SevenNet-l3i5 (machine-learned potential) gives InGaCu2Pd2Zr2 (P-4m2) a volume of 16.8 Å³/atom.

DFT (PBEsol) predicts that TiB (titanium boride) (Pnma) has a volume of 10.4 Å³/atom. In experiments on it, the volume is 10.67 Å³/atom (diffraction).

DFT (r2SCAN) gives KTlO2 (potassium thallium oxide) (R-3m) a volume of 15.7 Å³/atom.

DFT (PBEsol) gives Ag2CuVTe4 (silver copper vanadium telluride) (P-42m) a volume of 28.4 Å³/atom.

PET-OMAD-S (machine-learned potential) predicts that the Ba-Pd-Au compound Ba4Pd2Au (R-3m) has a volume of 32.5 Å³/atom.

r2SCAN+D3(BJ)-ATM predicts that FrCdI3 (francium cadmium iodide) (C2/m) has a volume of 47.6 Å³/atom.

PET-OMat-S (machine-learned potential) predicts that V5CrC4 (vanadium chromium carbide) (Cm) has a volume of 9.7 Å³/atom.

BEEF-vdW predicts that Ti2PdSi2 (titanium palladium silicide) (P4/mbm) has a volume of 14.9 Å³/atom.

r2SCAN+D3(BJ)-ATM gives Ti2Pd2Sn (R-3m) a volume of 16.5 Å³/atom.

PET-OMat-S (machine-learned potential) predicts that the Y-Sc compound Y3Sc7 (C2/m) has a volume of 26.9 Å³/atom.

DFT (r2SCAN) gives BiPbAsO5 (P-1) a volume of 16.2 Å³/atom.

DFT (LDA) predicts that PbO2 (Pnnm) has a volume of 13.2 Å³/atom. Measurements on PbO2 (P42/mnm) find a volume of 13.88 Å³/atom (diffraction).

DFT (PBEsol) predicts that Hg2Zn3Te5 (R3m) has a volume of 30.5 Å³/atom.

r2SCAN+D3(BJ) predicts that CaGeSeO6 (P312) has a volume of 11.5 Å³/atom.

DFT (PBEsol) gives AgTeI (C2/m) a volume of 30.7 Å³/atom.

DFT (PBEsol) predicts that the Co-Al compound Co3Al4 (C2/m) has a volume of 12.6 Å³/atom.

DFT (r2SCAN) predicts that the Co-Pd-Ni compound Co2Pd3Ni (P1) has a volume of 13.1 Å³/atom.

HSE06+D3 predicts that AgScP2Se6 (P-31c) has a volume of 24.9 Å³/atom.

r2SCAN+rVV10 predicts that the Mg-Cu compound MgCu5 (R32) has a volume of 12.2 Å³/atom.

r2SCAN+SOC predicts that TiMo2 (I4/mmm) has a volume of 15.7 Å³/atom.

DFT (PBEsol) predicts that CdBaSeSO8 (P1) has a volume of 14.0 Å³/atom.

MACE-MPA-0 (machine-learned potential) gives LiBaP (lithium barium phosphide) (P-6m2) a volume of 25.9 Å³/atom.

PET-OMat-S (machine-learned potential) predicts that Pt3PdNi2Si6 (platinum palladium nickel silicide) (Pmm2) has a volume of 13.8 Å³/atom.

MACE-MPA-0 (machine-learned potential) predicts that AlGaSi2O6 (P31m) has a volume of 11.6 Å³/atom.

DFT (r2SCAN) predicts that the Zr-Ru-Ir compound ZrRuIr2 (P4/mmm) has a volume of 15.4 Å³/atom.

DFT (PBEsol) gives B4P2AsSb (Cm) a volume of 13.5 Å³/atom.

optPBE-vdW predicts that BaAg4Zn (P-6m2) has a volume of 23.1 Å³/atom.

DFT (r2SCAN) predicts that Sc3GeS2 (Immm) has a volume of 18.8 Å³/atom.

MACE-MPA-0 (machine-learned potential) predicts that ZrNb2N (zirconium niobium nitride) (P4/nmm) has a volume of 15.5 Å³/atom.

rVV10 gives TiTe5 (titanium telluride) (Cmcm) a volume of 32.9 Å³/atom.

DFT (r2SCAN) gives the Sc-Co-Ag compound Sc3CoAg2 (Cmmm) a volume of 18.2 Å³/atom.

PET-MAD-S 1.6 (machine-learned potential) gives the Sr-Mg-Ag-Zn compound SrMgAg2Zn2 (P-3m1) a volume of 21.7 Å³/atom.